First-principles data

| compound | space group | case | method | result | experimental value |
|---|---|---|---|---|---|
| Ho₇Pt₃ | P6₃mc | (0001) face | r2SCAN | surface energy per unit area 1.10 J m⁻² | - |
| Ho₃Ni₆Al₂ | Im3̄m | - | r2SCAN | density ρ 8.72 g/cm³; ΔE vs. competing phases -24 meV atom⁻¹; DOS at EF 0.53 per eV per atom | - |
| KNO3 | Pmmn | (100) surface | r2SCAN+rVV10 | surface energy per unit area 0.23 J m⁻² | - |
| Mg₃Hg₄Cd₈SnS₁₆ | Pm | - | HSEsol | mean atomic volume 24.5 Å^3/atom | - |
| Ba₂CO₄ | Pnma | - | HSE06 | calculated energy gap 6.05 eV | - |
| Hf₃GeO₈ | I4̄2m | - | r2SCAN | K0 239 GPa | - |
| In₂AlN₃ | Imm2 | - | r2SCAN+rVV10 | magnetization M 0.00 μ_B/atom | - |
| Fe(SCN)₂ | C2/m | - | HSE06 | calculated energy gap 2.92 eV | band gap = 3.2 eV (powder, diffuse reflectance) |
| tetradymite-type Sb₂Te₂Se | - | - | HSE06 | calculated Eg (direct) 0.36 eV; bandgap calculated with spin–orbit coupling (SOC) 0.00 eV | band gap = 0.34 eV (296 K, optical transmission) |
| NaAlGeO₄ | I4̄ | (112) face | r2SCAN | surface energy per unit area 1.36 J m⁻² | - |
| β-Ag₂Te | P2₁/c | - | r2SCAN+rVV10 | modulus of elasticity in shear 17 GPa; elastic modulus (E) 47 GPa | - |
| RhGeF₆ | P1̄ | - | HSE06 | calculated Eg (direct) 3.46 eV; bandgap calculated with spin–orbit coupling (SOC) 3.25 eV; density ρ 4.59 g/cm³; ΔE vs. competing phases 3 meV atom⁻¹ | - |
| HfZr₄N₄ | I4/m | (001) face | the study of adsorption in BEEF-vdW (on RPBE's structures) | BEEF-vdW ensemble spread of the H* binding energy 0.13 eV; BEEF-vdW ensemble standard deviation of the OH adsorption energy 0.29 eV; BEEF-vdW error estimate for the adsorption energy of H relative to that of OH 0.19 eV | - |
| MgBe₂Se₃ | Imm2 | - | HSE06 | calculated energy gap 3.47 eV | - |
| Be2AlCN | P63cm | (21-30) surface | r2SCAN | surface energy per unit area 2.04 J m⁻² | - |
| Dy₃Ni₇B₂ | P6₃/mmc | - | r2SCAN | ΔEf -0.52 eV per atom | - |
| ThCr2Si2-type LuIr2Si2 | I4/mmm | (116) surface | r2SCAN | electron work function 4.24 eV | - |
| KAgMgTe₂ | I4̄m2 | - | r2SCAN+rVV10 | mean atomic volume 30.2 Å^3/atom | - |
| HgAlSiO₄(OH) | Pnma | - | r2SCAN | magnetization M 0.00 μ_B/atom | - |
| RuOsSi₂ | P2₁ | interstitial hydrogen | r2SCAN | partial atomic volume of a single added H atom 3.2 Å3; change in total magnetization of the cell upon insertion of one H atom 0.00 Bohr magnetons | - |
| BaAu₂GeS₄ | I222 | - | DD-r2SCANH with spin-orbit coupling | calculated energy gap 2.04 eV | - |
| MgGaAlSi₁₀O₂₄ | P1 | - | PBEsol | K0 50 GPa | - |
| BaLa₃Al₄O₁₂ | Im3̄m | neutral vacancy on the oxygen sublattice | r2SCAN | vacancy-induced change in total magnetic moment -1.78 Bohr magnetons | - |
| Cd2Be3Se4S | P1 | - | r2SCAN+rVV10 | ΔEf -0.87 eV per atom | - |